## HfZrSnO₆ in P3m1, at 5 GPa
HSE06@PBE results
calculated smallest direct gap: 4.790 eV

## ordered W₀.₅Mo₀.₅O₃ in P2₁, +3% uniaxial strain along [010]
PBE0@PBE results
calculated smallest direct gap: 3.544 eV

## Ba₂TiSnO₆ in Pmm2
HSE06 hybrid DFT results
calculated smallest direct gap: 4.189 eV

## rocksalt SrTe, +1.6% biaxial strain in the (001) plane
GW (G0W0@PBE) results
calculated smallest direct gap: 3.538 eV
measured: unstrained SrTe (Fm-3m): smallest direct gap 3.6 eV (optical spectroscopy)

## ordered LiZn₀.₂₅Cd₀.₇₅As in P-43m
HSE06 hybrid DFT results
calculated smallest direct gap: 0.775 eV

## ordered Mg₀.₅Zn₀.₅SiO₃ in R3, -3.6% uniaxial strain along [11-20], other dimensions held
HSE06 hybrid DFT results
calculated smallest direct gap: 7.093 eV

## 2H-Si₀.₅Ge₀.₅
HSE06 hybrid DFT results
calculated smallest direct gap: 1.033 eV

## Rb₂GeS₃ in C2/m, -0.5% biaxial strain in the (100) plane
PBE0@PBE results
calculated smallest direct gap: 4.113 eV

## Na₃Ag₂Cl₅ in C2/m
PBE0@PBE results
calculated smallest direct gap: 5.066 eV

## ordered GeS₀.₅Te₀.₅ in Cm
GW (G0W0@PBEsol) results
calculated smallest direct gap: 0.559 eV

## ordered Sn₀.₁₂₅Si₀.₈₇₅ in P-43m
DFT (PBE) results
calculated smallest direct gap: 0.207 eV

## hexagonal GeO₂
HSE06 hybrid DFT results
calculated smallest direct gap: 5.394 eV
measured: band gap 6.6 eV (hexagonal, quartz type)

## TaVO₅ in P2/m, at 5 GPa
DFT-LDA results
calculated smallest direct gap: 1.595 eV

## ordered ZnSe₀.₅S₀.₅ in P3m1, +1% uniaxial strain along [11-20]
r2SCAN+D3(BJ)-ATM results
calculated smallest direct gap: 2.067 eV

## ordered W₀.₇₅Mo₀.₂₅Te₂ in P-6m2, +2.4% uniaxial strain along [11-20], other dimensions held
HSE06@PBE results
calculated smallest direct gap: 1.333 eV

## ZrTiO4 in F-43m
DFT (PBEsol) results
remark: doubtful
calculated smallest direct gap: 3.928 eV
measured: ZrTiO4 (alloy, Pbcn): band gap 3.65 eV (diffuse reflectance at room temperature)

## ordered ZnSe₀.₅Te₀.₅ in P3m1
HSE06@PBE results
calculated smallest direct gap: 1.461 eV
measured: ZnSe0.5Te0.5 (alloy, F-43m): band gap 2.12 eV

## H₃TeCCl₃ in P2₁/c, +2% uniaxial strain along [010], other dimensions held
PBEsol+D3 results
calculated smallest direct gap: 2.930 eV

## SrHfO3 in Pm-3m, at 20 GPa
HSE06 hybrid DFT results
calculated smallest direct gap: 5.893 eV
measured: SrHfO3 (Pnma): band gap 6.1 eV (film, spectroscopic ellipsometry)

## YAl₅N₆ in P3m1
DFT (PBE) results
calculated smallest direct gap: 2.665 eV

## PbHfO₃ in P4mm
r2SCAN meta-GGA results
calculated smallest direct gap: 3.089 eV
measured: PbHfO3 (perovskite, Pbam): band gap 3.4 eV (optical measurement)

## cubic RbCdCl₃, on the lattice of CsCdCl3
HSE06 hybrid DFT results
calculated smallest direct gap: 3.232 eV

## SnS₂ in Fd-3m
DFT (PBE) results
calculated smallest direct gap: 1.165 eV
measured: SnS2 (CdI2 type (C6), P-3m1): smallest direct gap 2.88 eV (direct transition, optical absorption)

## FeSi-type OsSi in P2₁3
GW (G0W0@PBE) results
calculated smallest direct gap: 0.913 eV
measured: band gap 0.34 eV (cubic FeSi type, 300 K)

## ordered Ge₁.₅Si₁.₅N₄ in R3
BLYP results
calculated smallest direct gap: 3.228 eV

## InSbSeTe₂ in Cm
HSE06 hybrid DFT results
calculated smallest direct gap: 0.746 eV

## WO₃ in Cmcm
DFT (PBE) results
calculated smallest direct gap: 1.441 eV
measured: WO3 (P21/c): smallest direct gap 3.5 eV (direct optical gap, photoelectrochemical)

## ordered GaSe₀.₂₅S₀.₇₅ in Pm
HSE06@PBE results
calculated smallest direct gap: 2.791 eV

## TaNb₂BiO₁₀ in Amm2
HSE06 hybrid DFT results
calculated smallest direct gap: 3.033 eV

## PdPtS₂ in Pmm2
RPBE results
remark: doubtful: the gap is so narrow that the bands may be crossed or inverted
calculated smallest direct gap: 0.032 eV

## RhF3 in R-3c
DFT (PBE) results
calculated smallest direct gap: 0.898 eV

## ordered GaTe₀.₅Se₀.₂₅S₀.₂₅ in P3m1
PBE+D3(BJ) results
calculated smallest direct gap: 0.494 eV